{"formula": "cubic cesium antimonide", "xc": "GGA-PBEsol", "electron band mass [m0]": 0.14}
{"formula": "CsRbAgAsCl6", "sg": "F-43m", "case": "on the lattice of CsRbAgSbCl6", "xc": "LDA", "electron band mass [m0]": 0.32}
{"formula": "fluorite-type barium chloride", "case": "uniaxial strain ε = +1% along [001]", "xc": "WC", "remark": "doubtful", "electron band mass [m0]": 0.94}
{"formula": "scandium tantalate", "sg": "Pnc2, orthorhombic", "xc": "GGA-PBE", "electron band mass [m0]": 1.48}
{"formula": "STO", "sg": "P4mm, tetragonal", "case": "+1.6% (001) biaxial strain", "xc": "revPBE", "electron band mass [m0]": 0.65, "measured": "SrTiO3 (Pm-3m): electron mass 1.5 mₑ (a cyclotron mass, at a low temperature, by quantum oscillations, on electron-doped single crystals)"}
{"formula": "KF", "sg": "Fm-3m", "xc": "r²SCAN", "electron band mass [m0]": 0.55}
{"formula": "HgZn5Se6", "sg": "Pm, monoclinic", "case": "+1% (001) biaxial strain", "xc": "r²SCAN", "electron band mass [m0]": 0.10}
{"formula": "Ti2N2O", "sg": "Cmc2_1, orthorhombic", "xc": "GGA-PBE", "remark": "doubtful: the k-points may have missed a band edge, or a crossing of bands", "electron band mass [m0]": 0.94}
{"formula": "Hf2ZrTiO8", "sg": "P-42m, tetragonal", "case": "(001)-plane biaxial strain: -1.5%, cell clamped out of plane", "xc": "LDA", "electron band mass [m0]": 1.91}
{"formula": "Cs2FBr", "sg": "P4/mbm, tetragonal", "xc": "GGA-PBEsol", "electron band mass [m0]": 0.37}
{"formula": "YScAlN3", "sg": "Imm2, orthorhombic", "case": "(001)-plane biaxial strain: +3.6%, cell clamped out of plane", "xc": "mBJ", "remark": "doubtful", "electron band mass [m0]": 0.43}
{"formula": "α-GeSe", "sg": "Pnma", "case": "-4.5% uniaxial strain along [001]", "xc": "MS2", "electron band mass [m0]": 0.23}
{"formula": "CO2", "sg": "C2", "case": "-3% biaxial strain in the (001) plane", "xc": "GGA-PBEsol", "remark": "doubtful", "electron band mass [m0]": 2.30}
{"formula": "BaCaZr2O6", "sg": "Fm-3m, cubic", "xc": "PBEsol+U", "electron band mass [m0]": 0.49}
{"formula": "PbMnTi2O6", "sg": "P4/mmm, tetragonal", "xc": "GGA-PBE", "remark": "doubtful", "electron band mass [m0]": 0.60}
{"formula": "HfZrGe2O8", "sg": "Amm2, orthorhombic", "xc": "SCAN", "electron band mass [m0]": 0.29}
{"formula": "AlB7N8", "sg": "Cmm2, orthorhombic", "xc": "PBE+D3(BJ)", "remark": "doubtful", "electron band mass [m0]": 0.79}
{"formula": "ScSn2TaO6", "sg": "Amm2, orthorhombic", "xc": "r²SCAN", "electron band mass [m0]": 0.39}
{"formula": "manganese(II) sulfide", "sg": "Cmc2_1, orthorhombic", "case": "uniaxial strain ε = +1.5% along [100]", "xc": "GGA-PBEsol", "remark": "doubtful", "electron band mass [m0]": 2.16}
{"formula": "Rb2AgSbBr6", "sg": "Fm-3m, cubic", "case": "fixed K2AgSbBr6 cell", "xc": "r²SCAN", "electron band mass [m0]": 0.28}
{"formula": "Na2NiO2", "sg": "I4/mmm, tetragonal", "xc": "AM05", "electron band mass [m0]": 2.40}
{"formula": "rhombohedral aluminum carbide", "xc": "WC", "electron band mass [m0]": 0.34}
{"formula": "Mg3In2GeO8", "sg": "Cm, monoclinic", "xc": "LDA", "electron band mass [m0]": 0.26}
{"formula": "α-cesium fluorosulfite", "xc": "GGA-PBEsol", "remark": "doubtful: the k-points may have missed a band edge, or a crossing of bands", "electron band mass [m0]": 4.40}